Calculated properties

formula; space group; case; functional; remark; result; measured
MgCu2ZrC2; P4/mmm; N substituting for C, 25% N; DFT-LDA; -; density of states within about 0.4 eV of the Fermi level 0.385 states/eV per atom; -
VTaTi2Si8; C222, No. 21; -; GGA-PBEsol; -; "density of states within about 0.4 eV of the Fermi level 0.313 states/eV per atom; energy of mixing from TiVSi4 and TiTaSi4 in the F222 structure 1.497 meV/atom"; -
ZrP2; Pnma, No. 62; neutral native zirconium interstitial, supercell of 24 atoms; GGA-PBEsol; -; density of states within about 0.4 eV of the Fermi level 0.354 states/eV per atom; -
ZrTi3Si4; Pm; Nb substituting for Ti (site 2 of 3), 1 in 12; r2SCAN meta-GGA; -; density of states within about 0.4 eV of the Fermi level 0.363 states/eV per atom; -
Ni3Pd3Ge2Si; Pm, No. 6; -; RPBE; -; density of states within about 0.4 eV of the Fermi level 0.308 states/eV per atom; -
Sr2TiRuO6; I4/m; -; GGA-PBE; -; "density of states within about 0.4 eV of the Fermi level 0.283 states/eV per atom; spin polarisation near the Fermi level -52.42 %; largest spin moment on one atom 1.372 μB"; -
AlInPSb; R3m, No. 160; substitutional tellurium impurity at the antimony site, 1/7 substitution; GGA-PBE; -; density of states within about 0.4 eV of the Fermi level 0.151 states/eV per atom; -
Cu5Lu; F-43m, No. 216; substitutional zinc impurity at the copper site (6-fold site), 1/20 substitution; r2SCAN meta-GGA; -; density of states within about 0.4 eV of the Fermi level 0.455 states/eV per atom; -
TiSe2; -; substitutional scandium impurity at the titanium site in a sheet, x_Sc = 8.33%; r2SCAN meta-GGA; -; density of states within about 0.4 eV of the Fermi level 0.143 states/eV per atom; -
HfB2; P-3m1, No. 164; substitutional yttrium impurity at the hafnium site, 1/18 substitution; r2SCAN meta-GGA; -; density of states within about 0.4 eV of the Fermi level 0.068 states/eV per atom; -
ErP; Fm-3m, No. 225; -; PBEsol+U; doubtful; "density of states within about 0.4 eV of the Fermi level 1.965 states/eV per atom; spin polarisation near the Fermi level -89.44 %"; -
Al4CuTi; P4/nmm, No. 129; -; DFT-LDA; -; density of states within about 0.4 eV of the Fermi level 0.706 states/eV per atom; -
Rb3As; P63/mmc, No. 194; substitutional sulfur impurity at the arsenic site, 1/6 substitution; GGA-PBEsol; -; density of states within about 0.4 eV of the Fermi level 0.143 states/eV per atom; -
BaSr4; R-3m; -; optB88-vdW; -; density of states within about 0.4 eV of the Fermi level 1.313 states/eV per atom; -
Pd3La3As4; I-43d, No. 220; substitutional zinc impurity at the palladium site, x_Zn = 16.7%; optB88-vdW; -; density of states within about 0.4 eV of the Fermi level 0.634 states/eV per atom; -
Mo3TaS8; Pmm2, No. 25; -; DFT-LDA; -; density of states within about 0.4 eV of the Fermi level 0.226 states/eV per atom; -
GaInNAs; R3m, No. 160; substitutional carbon impurity at the nitrogen site, x_C = 25%; SCAN; -; density of states within about 0.4 eV of the Fermi level 0.214 states/eV per atom; -
NiAs-type NiTe; P63/mmc; Ga substituting for Ni, under +0.5% of biaxial strain in the (0001) plane, 1 in 16; rev-vdW-DF2; -; density of states within about 0.4 eV of the Fermi level 0.613 states/eV per atom; -
ordered K0.25Rb0.75Bi2; P-4m2, No. 115; -; GGA-PBEsol; -; "density of states within about 0.4 eV of the Fermi level 0.531 states/eV per atom; energy of mixing from KBi2 and RbBi2 in the Fd-3m structure 0.571 meV/atom"; -
CoZn2Cd2MgO6; Cm, No. 8; -; GGA-PBEsol; -; "density of states within about 0.4 eV of the Fermi level 0.197 states/eV per atom; spin polarisation near the Fermi level -80.57 %; largest spin moment on one atom 2.580 μB"; -
Ir3Li; Imm2, No. 44; -; GGA-PBEsol; -; density of states within about 0.4 eV of the Fermi level 0.692 states/eV per atom; -
rock-salt ZrN; -; -; r2SCAN meta-GGA; -; "density of states within about 0.4 eV of the Fermi level 0.326 states/eV per atom; shear modulus (Hill average) 157.7 GPa; Young's modulus (Hill average) 394.6 GPa; elastic constant C11 552.2 GPa; elastic constant C12 120.0 GPa; elastic constant C44 127.5 GPa"; shear modulus 157 GPa (cubic rocksalt), Young's modulus 510 GPa (fcc), C11 471 GPa (rock salt), C12 88 GPa (rock salt), C44 138 GPa (295 K, neutron scattering)
Ti6Ir7Al16; Fm-3m; Ge substituting for Al (9-fold site), 1 in 16; GGA-PBE; -; density of states within about 0.4 eV of the Fermi level 0.417 states/eV per atom; -
CoNiAs2; Pmma; -; DFT-LDA; -; density of states within about 0.4 eV of the Fermi level 0.618 states/eV per atom; -